Computed values

When 2H-TaTe2 in P63/mmc is calculated with rev-vdW-DF2 (remark: the magnetic order is undecided), the maximum local moment m$_{max}$ is 0.13 μB, the magnetic polarization J is 0.03 T, the abs((N_↑ − N_↓)/(N_↑ + N_↓)) at E$_{F}$ is 9 % and the energy of the lowest non-ferromagnetic order relative to the ferromagnetic state is 1 meV per magnetic atom.
We ran r²SCAN on Mn$_{2}$CoAl in F$\bar{4}$3m and found that its maximum local moment m$_{max}$ is 3.38 μB, its magnetic polarization J is 0.46 T, its abs((N_↑ − N_↓)/(N_↑ + N_↓)) at E$_{F}$ is 70 % and its energy of the lowest non-ferromagnetic order relative to the ferromagnetic state is -111 meV per magnetic atom. Experimentally, Mn2CoAl (F-43m) has a saturation moment per atom of 0.4875 μB (polycrystal, 5 K, SQUID).